Computed values

Compound & Space group & Case & Functional & Remark & Result & observed \\
\hline
orthorhombic Pb$_2$HfTiO$_6$ & #25 & - & TPSS & doubtful: it includes the strain energy of another functional's geometry & E$_f$ -2.5 eV atom⁻¹ & - \\
monoclinic ZrPdSe$_4$ & #10 & on the lattice of ZrPdTe4 & rev-vdW-DF2 & - & average nearest-neighbor distance ⟨d$_{NN}$⟩ 2.629 Å; mean bond length between the Se site and its 3 nearest neighbours 2.678 Å & - \\
NbCu & Pm-3m & - & DFT-PBEsol & - & density ρ 8.822 g/cm3; average nearest-neighbor distance ⟨d$_{NN}$⟩ 2.674 Å; length of lattice vector a 3.088 Å; mean bond length between the Nb site and its 8 nearest neighbours 2.674 Å & - \\
monoclinic Ta$_2$ZrCN$_2$ & #8 & - & SevenNet-l3i5 (machine-learned potential) & - & polycrystalline shear modulus in the Voigt-Reuss-Hill approximation 96.22 GPa; modulus of elasticity (Hill average) 255.4 GPa & - \\
Sc3AlN4 & Cmmm & - & DFT (LDA) & - & cell volume per atom 10 Å3/atom & - \\
trigonal InGaP$_2$ & #156 & - & r2SCAN+rVV10 & - & cell volume per atom 23 Å3/atom & - \\
1T-HfS$_2$ & - & - & PBE0 & - & calculated bandgap energy 2.5 eV & band gap 1.9 eV \\
cubic NiFe$_2$ & #225 & - & r2SCAN+rVV10 & - & wavenumber of the lowest-lying optical phonon at the Brillouin zone centre (negative if imaginary) 201.4 cm⁻¹ & - \\
FeCo2Ni4Ag & Pmm2 & - & vdW-DF2 & - & calculated bandgap energy 0.0 eV & - \\
tetragonal Cr$_3$MnGaIn & #99 & - & PET-OMat-S (machine-learned potential) & - & E$_f$ 0.1 eV atom⁻¹ & - \\
TiO$_2$(B) & - & -0.8% biaxial strain in the (001) plane & Buckingham (force field) & - & cell volume per atom 12 Å3/atom & unstrained TiO2 (P42/mnm): volume 10.39 Å³/atom (diffraction) \\
monoclinic La$_2$Cr$_2$SiO$_9$ & #12 & - & PBE+U & - & cell volume per atom 12 Å3/atom & - \\
hexagonal WReTe$_4$ & #187 & - & DFT (LDA) & doubtful: it includes the strain energy of another functional's geometry & E$_f$ 0.1 eV atom⁻¹ & - \\
VHf2NbO8 & Cmm2 & - & DFT-PBEsol & - & calculated bandgap energy 0.0 eV & - \\
B2 RuSi & - & -2% uniaxial strain along [110] & DFT-PBE & doubtful & DOS near E$_F$ (about ±0.2 eV) 0.129 states/eV per atom & - \\
cubic TaB & #225 & on the lattice of TaC & WC & without LO-TO splitting & ω$_{max}$(Γ) 673 cm⁻¹ & - \\
cubic RbNiF$_3$ & #221 & - & DFT (LDA) & - & incompressibility 105 GPa & - \\
orthorhombic Co$_4$HfTaGe$_4$ & #65 & - & DFT-PBEsol & - & DOS near E$_F$ (about ±0.2 eV) 0.583 states/eV per atom & - \\
orthorhombic Sr$_2$ZrHfO$_6$ & #38 & at 6 GPa & DFT-r2SCAN & doubtful & harmonic average of the effective mass of holes over crystal directions 1.311 mₑ & - \\
tetragonal AuIn$_2$Bi$_2$ & #107 & - & PBE+D3(BJ) & - & density ρ 10.85 g/cm3; average nearest-neighbor distance ⟨d$_{NN}$⟩ 3.158 Å; length of lattice vector a 3.398 Å; c-axis length 22.40 Å; mean bond length between the Au site and its 12 nearest neighbours 3.157 Å & - \\
orthorhombic FePtPdNi & #47 & at 16 GPa & WC & - & DOS near E$_F$ (about ±0.2 eV) 0.786 states/eV per atom; mean Fermi velocity ⟨v$_F$⟩ 3.217 10⁵ m/s; DOS spin polarization near E$_F$ -55.51 %; highest spin magnetic moment among all atomic sites 3.080 Bohr magnetons & - \\
tetragonal Li$_2$TaNbO$_6$ & #83 & - & MS2 & - & cell volume per atom 11 Å3/atom & - \\
trigonal Pb$_6$S$_5$Se & #164 & +1.2% biaxial strain in the (0001) plane & PET-OMat-S (machine-learned potential) & - & cell volume per atom 28 Å3/atom & - \\
orthorhombic LaTiNO$_2$ & #51 & - & DFT-PBEsol & doubtful: it includes the strain energy of another functional's geometry & E$_f$ -2.8 eV atom⁻¹ & - \\
MnMoGe2 & P21 & - & DFT-PBE & - & cell volume per atom 15 Å3/atom & - \\
α-MnTe & #194 & -3% uniaxial strain along [0001] & DFT-r2SCAN & - & highest spin magnetic moment among all atomic sites 4.231 Bohr magnetons & unstrained MnTe (NiAs type, P63/mmc): ordered moment 5 μB (for Mn) \\
3C-GaP & - & +1% uniaxial strain along [110] & GFN1-xTB (tight binding) & - & E(ε) − E(0) 0.716 meV atom⁻¹; longitudinal stress in uniaxial tension (+) or compression (−) 1.014 GPa & - \\
tausonite (SrTiO$_3$) & - & -3% biaxial strain in the (111) plane, other dimensions held & DFT-PBE & - & calculated lowest direct band-gap energy E$_{dir}$ 2.176 eV & unstrained SrTiO3 (Pm-3m): smallest direct gap 3.85 eV (spectroscopic ellipsometry at room temperature) \\
tetragonal Ge$_2$ZrTiO$_6$ & #99 & - & MACE-MPA-0 (machine-learned potential) & without LO-TO splitting & ω$_{max}$(Γ) 846 cm⁻¹ & - \\
monoclinic Hf$_2$Zr$_5$N$_7$ & #12 & +1.2% biaxial strain in the (010) plane & DFT-PBEsol & - & calculated bandgap energy 0.0 eV & - \\
hexagonal AgCl & #194 & - & DFT-r2SCAN & - & E$_f$ -0.6 eV atom⁻¹ & AgCl (cerargyrite, Fm-3m): formation enthalpy -127.07 kJ/mol (298 K) \\
TaNbN2 & C2/m & +1.5% biaxial strain in the (001) plane & rSCAN & - & DOS near E$_F$ (about ±0.2 eV) 0.165 states/eV per atom & - \\